Calculated properties

* CdHgSTe (P3m1), (11-20) surface, 8.7 Å film: RPBE (remark: doubtful: it includes the strain energy of another functional's geometry) surface formation energy -0.01 J m-2
* Zr3NbW2N6 (Cm): r²SCAN D_calc 9.854 g cm⁻³, average nearest-neighbor distance 2.205 Å, a-axis lattice constant 15.49 Å, cell length b 3.085 Å, c 5.771 Å, β (conventional cell) 90.23 °
* WRuO4 (Cmmm): r²SCAN a-axis lattice constant 6.764 Å, cell length b 6.859 Å, c 2.826 Å
* (110) MnRhP₄ surface (P2/m, monoclinic), film 9.7 angstroms in thickness: GGA-PBEsol electronic DOS in a window of about ±0.2 eV centered on the Fermi energy 0.478 states/eV per atom, spin polarization P close to the Fermi level -12.59 %, maximum local spin moment 0.595 μ_B
* V₃Ta₂NbC₆ (P6̄, hexagonal): LDA (remark: doubtful: it includes the strain energy of another functional's geometry) energy relative to the composition-weighted average of VTaC₂ and VNbC₂ in their P6̄ forms 1.430 meV/atom
* zincblende indium monoantimonide (F4̄3m, cubic): vdW-DF-C09 volume per atom 35.3 Å³ per atom; vs measured: volume 33.85 Å³/atom (diffraction)
* GeSi₂ (C2/m, monoclinic), neutral V_Ge (next to 3 Ge and 1 Si), 72-atom simulation cell, Ge-rich chemical potentials: LAK (remark: doubtful: it includes the strain energy of another functional's geometry) E_f 3.04 eV
* β-gallium monosulfide, two-dimensional structure, 3L: PBE+D3(BJ) average nearest-neighbor distance 2.341 Å, out-of-plane distance between the outermost atoms 20.05 Å, mean spacing of neighbouring layers 7.704 Å
* (010) WMoGeSi₃ surface (Amm2, orthorhombic), film 9.1 angstroms in thickness: GGA-PBEsol electronic DOS in a window of about ±0.2 eV centered on the Fermi energy 0.532 states/eV per atom
* InGaBAs3 (P3m1), (11-20) surface, 7.9 Å film: LDA E_vac − E_CBM 4.28 eV
* SrAuSi₃ (I4mm, tetragonal), neutral V_Si (4-fold site), +0.75% biaxial epitaxial strain on (001) (ordered-phase indexing), 25-atom simulation cell: GGA-PBEsol mean outward NN displacement Δr around the defect 0.084 Å, largest displacement of a host atom 0.093 Å
* MgZnGe2O6 (Cm): SevenNet-0 (machine-learned potential) volume per atom 11.4 Å³ per atom
* (101̄0) NbCu surface (P6₃/mmc, hexagonal), film 3.4 angstroms in thickness: GGA-PBE electronic DOS in a window of about ±0.2 eV centered on the Fermi energy 2.243 states/eV per atom
* molybdenum mononitride (P31c, trigonal), neutral Oᵢ, 48-atom supercell: r²SCAN electronic DOS in a window of about ±0.4 eV centered on the Fermi energy 0.342 states/eV per atom
* MgZn₄S₅ (R3m, rhombohedral): PET-OMat-S (machine-learned potential) G_VRH 30.06 GPa, Young's modulus (Voigt–Reuss–Hill average) 78.30 GPa, stiffness matrix element C11 109.2 GPa, stiffness matrix element C12 49.00 GPa, stiffness matrix element C13 37.88 GPa, stiffness matrix element C33 126.5 GPa
* alpha-trisilicon tetranitride (P31c, trigonal), neutral V_N (site 4 of 4), 28-atom supercell: HSE06 calculated largest eigenvalue gap in the neighborhood of the Fermi level 3.585 eV, calculated HOMO-LUMO energy gap ΔEHL 0.000 eV, total magnetic moment per cell 1 μ_B, maximum local spin moment 0.116 μ_B; vs measured: undoped Si3N4 (P31c): optical gap 5.6 eV (powder, diffuse reflectance edge)
* ZrVCoSi2 (I-4m2), Ge substituting for Si, 25% Ge: r²SCAN electronic DOS in a window of about ±0.4 eV centered on the Fermi energy 0.540 states/eV per atom, spin polarization P close to the Fermi level 33.73 %, total magnetic moment per cell 4.967 μ_B, maximum local spin moment 1.227 μ_B
* HfTiN (Cmmm, orthorhombic), Na_Hf, 1 out of 8: GGA-PBEsol substitutional energy 3.39 eV
* 4H-stannic sulfide: rSCAN (remark: doubtful: it includes the strain energy of another functional's geometry) ΔHf -0.50 eV/atom; vs measured: SnS2 (berndtite, P-3m1): formation enthalpy -36.7 kcal/mol
* MoSeTe (Pmn2₁, orthorhombic): PBE+D3(BJ) a-axis lattice constant 3.367 Å, cell length b 6.140 Å, c 12.72 Å, D_calc 7.642 g cm⁻³, average nearest-neighbor distance 2.602 Å, mean spacing of neighbouring layers 6.360 Å
* SnGe₄Si (Imm2, orthorhombic): GGA-PBE (remark: doubtful: it includes the strain energy of another functional's geometry) ΔHf 0.08 eV/atom
* ScMnAu₄ (C2/m, monoclinic): GGA-PBE net magnetization 0.65 μB per atom
* Mg₃ZnCd₂Te₆ (P31m, trigonal): r²SCAN ΔHf -0.81 eV/atom
* (100) Hf₃Ge₂ surface (P4/mbm, tetragonal), film 7.1 angstroms in thickness: rev-vdW-DF2 calculated electronic band gap 0.00 eV; vs measured: bulk Hf3Ge2 (P4/mbm): band gap 0 eV (metallic, no gap)
* (112̄0) magnesium germanium nitride surface (R3m, rhombohedral), film 4.8 angstroms in thickness: HSE06@PBE E_vac − E_VBM 6.01 eV
* GaSe, Fe substituting for Ga in a sheet, 1 in 18: GGA-PBEsol a-axis lattice constant 3.767 Å, out-of-plane distance between the outermost atoms 4.869 Å, ⟨dNN⟩ (dopant site, 4-fold coordination) 2.349 Å, relative change in area per atom 0.631 %
* LiSbSn₂O₆ (R3, rhombohedral): GGA-PBE stiffness matrix element C33 141.6 GPa, stiffness matrix element C44 42.98 GPa, Voigt-Reuss-Hill Poisson ratio ν_VRH 0.297, polycrystalline longitudinal sound velocity 4.851 km s⁻¹, transverse sound velocity vt of the polycrystalline aggregate 2.607 km s⁻¹, Debye temperature from elastic constants 368.9 K
* In₂PSb (Pmm2, orthorhombic), Te_Sb (site 1 of 4), dopant: Te, 25%: GGA-PBEsol calculated HOMO-LUMO energy gap ΔEHL 0.000 eV
* Ga₄TeSe₃ (P3m1, trigonal), I_Se (site 1 of 3), (0001)-oriented, in-plane biaxial strain of +2.4%, 1 of 12 sites doped: r2SCAN+rVV10 (remark: doubtful: it includes the strain energy of another functional's geometry) substitutional energy 1.23 eV
* SbGa2P2As (Imm2), (100) surface, 5.9 Å film: GGA-PBE E_vac − E_VBM 5.11 eV
* In2Al3N5 (R-3m), Ti substituting for In, 1 in 8: GGA-PBE a-axis lattice constant 3.043 Å, c 37.86 Å, ⟨dNN⟩ (dopant site, 6-fold coordination) 2.229 Å, atomic volume change ΔΩ/Ω0 -1.264 %
* (100) Fe₂CoNi surface (I4̄m2, tetragonal), film 5.3 angstroms in thickness: PET-OMat-S (machine-learned potential) surface formation energy 2.44 J m-2